At the HSE03 level, Na4SSe (Amm2) shows a calculated E_g (direct) of 2.090 eV.
At the PBE0 level, Pb₃ZrTi₂O₉ (P4mm, tetragonal) (+2.4% uniaxial strain along [001], other dimensions held) shows a calculated E_g (direct) of 4.614 eV.
At the GLLB-SC level, Pb₅CdTe₆ (C2/m, monoclinic) (-2% uniaxial strain along [100]) shows a calculated E_g (direct) of 1.204 eV.
At the HSE06@PBE level, In2SeS (P3m1) shows a calculated E_g (direct) of 1.262 eV.
At the optB86b-vdW level, cubic LaAlO3 (Pm-3m) (+2% biaxial strain in the (001) plane) shows a calculated E_g (direct) of 3.393 eV. When unstrained LaAlO3 (perovskite, R-3c) is measured, the band gap is 5.6 eV.
According to DFT (PBE), SrCaTi2O6 (P4mm) has a calculated E_g (direct) of 2.314 eV.
According to DFT (PBEsol), dicesium trisulfide (Cmc2₁, orthorhombic) has a calculated E_g (direct) of 1.348 eV.
At the DFT (PBEsol) level, altaite (lead telluride) (-2% biaxial strain in the (001) plane) shows a calculated E_g (direct) of 0.533 eV. In the lab, unstrained PbTe (rocksalt, Fm-3m) shows a smallest direct gap of 0.32 eV (300 K, direct).
At the PBE0 level, magnesium germanium nitride (P3m1, trigonal) (-2.25% biaxial strain in the (0001) plane, other dimensions held) shows a calculated E_g (direct) of 2.381 eV. In experiments on MgGeN2 (Pna21), the band gap is 4.28 eV (film, optical transmittance).
According to PBE0@PBE, a freestanding sheet of HfZrS₄ (+1% uniaxial strain in its plane, at right angles to a shortest lattice vector) has a calculated E_g (direct) of 2.915 eV.
According to DFT (r2SCAN), 33R-silicon carbide has a calculated E_g (direct) of 3.537 eV. In the lab, SiC (cubic, F-43m) shows a smallest direct gap of 6.0 eV (300 K).
At the rSCAN level, a freestanding sheet of tungsten disulfide shows a calculated E_g (direct) of 1.926 eV.
At the DFT (PBEsol) level, a freestanding sheet of Re₂Se₃S (+1.5% biaxial strain in its plane) shows a calculated E_g (direct) of 1.358 eV.
At the DFT (LDA) level, ottemannite tin sesquisulfide (+2% biaxial strain in the (010) plane) shows a calculated E_g (direct) of 0.664 eV.
According to DFT (PBE), Ba2TiSnO6 (P4/mmm) (-2.4% biaxial strain in the (100) plane) has a calculated E_g (direct) of 2.097 eV.
At the RPBE+D3 level, zinc-blende gallium phosphide (+2.4% biaxial strain in the (001) plane, other dimensions held) shows a calculated E_g (direct) of 1.214 eV. As measured, unstrained GaP (zincblende, F-43m) has a smallest direct gap of 2.78 eV (300 K, at zone centre).
According to hybrid DFT (HSE06), ZrSnS₄ (P-3m1, trigonal) has a calculated E_g (direct) of 2.371 eV.
According to PBEsol+D3, KAuSeO₆ (P312, trigonal) has a calculated E_g (direct) of 1.494 eV.
According to HSE06@PBE, InGa2AlP4 (Pm) (+1.5% biaxial strain in the (010) plane) has a calculated E_g (direct) of 1.647 eV.
According to HSE03, InGa₂AlAs₄ (Cm, monoclinic) has a calculated E_g (direct) of 0.853 eV.
At the PBE+D3 level, beta-tin nitride shows a calculated E_g (direct) of 0.341 eV. In the lab, Sn3N4 (γ, spinel, Fd-3m) shows a band gap of 1.6 eV (direct, approximate).
According to GW (G0W0@PBE), InPS₄ (I-4, tetragonal) (+2% biaxial strain in the (001) plane) has a calculated E_g (direct) of 3.800 eV. In the lab, unstrained InPS4 (I-4) shows a band gap of 3.44 eV.
According to r2SCAN+rVV10, PbSnAs₂ (R3m, rhombohedral) has a calculated E_g (direct) of 0.545 eV.
According to hybrid DFT (HSE06), Pb2SSe (R-3m) (+3% biaxial strain in the (11-20) plane, other dimensions held) has a calculated E_g (direct) of 1.085 eV. When unstrained PbS0.5Se0.5 (alloy, Fm-3m) is measured, the band gap is 0.33 eV (300 K).
At the DFT (PBE) level, SnWO₅ (Pmc2₁, orthorhombic) (+2% biaxial strain in the (100) plane) shows a calculated E_g (direct) of 2.605 eV.
According to GW (G0W0@PBE), tantalum pentoxide (Cmmm, orthorhombic) has a calculated E_g (direct) of 4.042 eV. In experiments on Ta2O5 (Amm2), the band gap is 4.0 eV (powder, diffuse reflectance).
According to HSE03, ScGa₂AlO₆ (R3, rhombohedral) has a calculated E_g (direct) of 5.638 eV.
At the mBJ level, In2Si2O7 (C2/m) (+2% biaxial strain in the (001) plane) shows a calculated E_g (direct) of 4.890 eV.
According to HSEsol, Pb₂TiHfO₆ (P4/mmm, tetragonal) (at 8 GPa) has a calculated E_g (direct) of 2.773 eV.
At the HSE06@PBE level, ferroelectric orthorhombic zirconia (+1.2% uniaxial strain along [100]) shows a calculated E_g (direct) of 6.023 eV. As measured, unstrained ZrO2 (monoclinic, P21/c) has a smallest direct gap of 5.3 eV (electron energy loss spectroscopy).
According to optB88-vdW, CsKPb₂I₆ (P4/mmm, tetragonal) has a calculated E_g (direct) of 1.319 eV.
According to mBJ, GeSi2O6 (C2) has a calculated E_g (direct) of 7.501 eV.